{"compound": "Sr3IrO6", "space_group": "Ia-3", "method": "HSE06 hybrid DFT", "calculated smallest direct gap [eV]": 2.21}
{"compound": "Ag4SiO4", "space_group": "No. 86", "method": "HSE06 hybrid DFT", "calculated smallest direct gap [eV]": 2.40, "calculated SOC-corrected band gap [eV]": 1.84}
{"compound": "Ga5LiS8", "space_group": "No. 5", "method": "HSE06 hybrid DFT", "calculated smallest direct gap [eV]": 2.84, "calculated SOC-corrected band gap [eV]": 2.83}
{"compound": "BeCd2MgS4", "space_group": "No. 7", "method": "HSE06 hybrid DFT", "calculated smallest direct gap [eV]": 3.41, "calculated SOC-corrected band gap [eV]": 3.39}
{"compound": "Ga3Sc2Dy3O12", "space_group": "No. 142", "method": "HSE06 hybrid DFT", "remark": "4f levels left out", "calculated smallest direct gap [eV]": 5.57, "calculated SOC-corrected band gap [eV]": 5.56}
{"compound": "AgAu2Sc2InO6", "space_group": "C2/m", "method": "HSEsol", "calculated smallest direct gap [eV]": 2.53, "volumetric mass density [g cm⁻³]": 8.08, "formation energy ΔE_cp relative to the most competing phases [meV per atom]": 19}
{"compound": "RbScOCN2", "space_group": "No. 129", "method": "HSE06 hybrid DFT", "calculated smallest direct gap [eV]": 3.49}
{"compound": "Bi3LiSiO7", "space_group": "No. 173", "method": "HSE06 hybrid DFT", "calculated smallest direct gap [eV]": 4.28, "volumetric mass density [g cm⁻³]": 7.80, "formation energy ΔE_cp relative to the most competing phases [meV per atom]": 56}
{"compound": "TaBiO4", "space_group": "No. 13", "method": "r2SCAN meta-GGA", "calculated smallest direct gap [eV]": 3.17, "experimental value": "TaBiO4 (P-1): band gap = 3.06 eV (powder, UV-vis diffuse reflectance)"}
{"compound": "OsPr6Cs4I13", "space_group": "No. 12", "method": "HSE06 hybrid DFT", "remark": "4f levels left out", "calculated smallest direct gap [eV]": 0.54}
{"compound": "Li4Ca3Si2N6", "space_group": "C2/m", "method": "HSE06 hybrid DFT", "calculated smallest direct gap [eV]": 4.02}
{"compound": "Mg3Ga10Ge3P16", "space_group": "P-43n", "method": "HSE06 hybrid DFT", "calculated smallest direct gap [eV]": 2.38, "calculated SOC-corrected band gap [eV]": 2.27}
{"compound": "Al2CaTe4", "space_group": "No. 166", "method": "r²SCAN+rVV10", "calculated smallest direct gap [eV]": 0.74}
{"compound": "Hf3Rb4Te8", "space_group": "No. 166", "method": "HSE06 hybrid DFT", "calculated smallest direct gap [eV]": 0.70, "calculated SOC-corrected band gap [eV]": 0.35}
{"compound": "MgCa3O4", "space_group": "No. 221", "method": "HSE06 hybrid DFT", "calculated smallest direct gap [eV]": 5.02}
{"compound": "Hg3As2Se6", "space_group": "No. 217", "method": "HSE06 hybrid DFT", "calculated smallest direct gap [eV]": 2.17, "calculated SOC-corrected band gap [eV]": 2.17}